In the lab, GaAs (phase not stated) shows a band gap of 1.42 eV (approximate, undoped). When the (10-10) surface of wurtzite GaAs in P63mc (13.8 Å film) is calculated with PBE+D3(BJ), the computed energy gap is 0.8 eV.

We ran PBEsol on the (11-20) surface of RuPdSi4 in R-3m (6.0 Å film) and found that its computed energy gap is 0.0 eV.

In experiments on SiC (P63mc), the band gap is 3.2 eV (4H, 300 K). When 4H-silicon carbide in P63mc, no. 186 is calculated with HSE06@PBE, the computed energy gap is 3.2 eV.

In the lab, bulk GeTe (distorted rock salt, R3m) shows a band gap of 0.6 eV. We ran r2SCAN on the (11-20) face of rhombohedral germanium telluride (slab thickness = 4.2 Å) and found that its computed energy gap is 0.7 eV.